Calculated properties

We ran DFT (PBEsol) on MgCdS2 in I41/amd and found that its volume is 18.7 Å³ per atom.
When TiIrCdAl in F-43m is calculated with PET-OMat-S (machine-learned potential), the volume is 16.0 Å³ per atom.
We ran DFT (PBEsol) on In3AlP3Sb in Cm and found that its volume is 26.0 Å³ per atom.
We ran hybrid DFT (HSE06) on cubic AuRuSnZn in F-43m (remark: doubtful: the cell is unstable against strain in DFT) and found that its elastic constant C11 is 77.22 GPa, its elastic constant C12 is 192.3 GPa and its elastic constant C44 is 47.24 GPa.
We ran DFT (r2SCAN) on AlB2-type vanadium diboride in P6/mmm (+3% uniaxial strain along [0001], other dimensions held) and found that its density of states within about 0.2 eV of the Fermi energy is 0.419 states/eV per atom, its mean Fermi velocity ⟨v_F⟩ is 4.778 10⁵ m/s, its energy relative to the unstrained structure is 10.57 meV atom⁻¹ and its uniaxial normal stress (compression negative) is 14.23 GPa.
When tetragonal Ga3SiSr in I4mm is calculated with DFT (PBEsol), the incompressibility is 62 GPa.
We ran DFT (r2SCAN) on cubic AgCr4NiS8 in F-43m (remark: doubtful) and found that its magnetic moment per atom is 0.65 μB/atom.
We ran DFT (r2SCAN) on tetragonal B2MgNi2 in I4/mmm and found that its ρ(300 K) is 15.2 μΩ·cm.
We ran PBEsol+D3(BJ) on orthorhombic Au2Bi3Ca6Cu in Immm and found that its volume is 24.6 Å³ per atom.
When trigonal Al4As3In2P3 in P3m1 (+2% biaxial strain in the (0001) plane) is calculated with DFT (PBEsol), the energy relative to the unstrained structure is 8.565 meV atom⁻¹ and the avg. in-plane stress (+ = tension) is 2.873 GPa.
When cubic BaF2 in Fm-3m (+0.8% biaxial strain in the (110) plane) is calculated with DD-PBE0, the calculated minimum direct energy gap is 11.47 eV. Experiment gives unstrained BaF2 (fluorite, Fm-3m) a smallest direct gap of 11.0 eV (single crystal, Γ15-Γ1 interband transition, above exciton peak, reflection spectra).
When rhombohedral Pb5S3Se2 in R-3m (-3% uniaxial strain along [0001]) is calculated with DFT (PBEsol), the volume is 26.5 Å³ per atom.
We ran hybrid DFT (HSE06) on 4H-silicon carbide and found that its calculated minimum direct energy gap is 4.404 eV. Measurements on SiC (cubic, F-43m) find a smallest direct gap of 6.0 eV (300 K).
When rhombohedral chromium silicon telluride (CrSiTe3) in R-3 (+2.4% uniaxial strain along [1-100]) is calculated with HSE06+D3(BJ), the magnetic moment per atom is 0.60 μB/atom. When unstrained CrSiTe3 (R-3) is measured, the saturation moment per atom is 0.572 μB (single crystal, 2 K, SQUID magnetometry).
When hexagonal AlNi2Sc in P63/mmc is calculated with DFT (r2SCAN), the volume is 14.4 Å³ per atom.
We ran DFT (r2SCAN) on Ag7In in Fm-3m and found that its calculated band gap E_g is 0.00 eV.
We ran r2SCAN+SOC on cubic PdZn2 in Fm-3m and found that its density of states within about 0.2 eV of the Fermi energy is 0.297 states/eV per atom and its mean Fermi velocity ⟨v_F⟩ is 11.34 10⁵ m/s.
When In2AlGa3P6 in P1 is calculated with DFT (r2SCAN), the enthalpy of formation is -0.50 eV atom⁻¹.
When orthorhombic Hf2Si2TiZr in Fmm2 is calculated with DFT (r2SCAN), the enthalpy of formation is -0.75 eV atom⁻¹.
We ran SG4 on AlTaO4 in Cmmm (remark: without LO-TO splitting) and found that its highest-frequency Γ mode without LO–TO splitting is 841 cm^-1.
When tetragonal AgGaHg2Te4 in I-42m (+1.2% biaxial strain in the (001) plane) is calculated with DFT (r2SCAN), the lattice parameter along the a axis is 6.541 Å, the lattice parameter c is 12.45 Å, the ρ_calc is 6.793 g cm⁻³, the mean distance to the closest neighbouring atom is 2.720 Å, the smallest first-neighbour distance of tellurium is 2.650 Å and the maximum first-shell Te–neighbour separation r_max is 2.847 Å.
When tetragonal La2ScY in I-4m2 is calculated with DFT (PBEsol), the ab-plane ρ × λ is 9.939 10⁻¹⁶ Ω m², the ρ_0λ along c is 13.46 10⁻¹⁶ Ω m² and the Poisson's ratio from the Hill-averaged bulk and shear moduli is 0.323.
We ran DFT (r2SCAN) on Rb2SnBrI3 in Immm (on the lattice of Cs2SnBrI3) (remark: without LO-TO splitting) and found that its highest-frequency Γ mode without LO–TO splitting is 87 cm^-1.
When Rb3RhH6 in Fm-3m (-1.6% uniaxial strain along [110]) is calculated with PBEsol+DMFT, the maximum long-time d-shell magnetic moment in the paramagnetic phase is 0.013 μ_B and the largest instantaneous d-shell moment m_inst is 1.054 μ_B.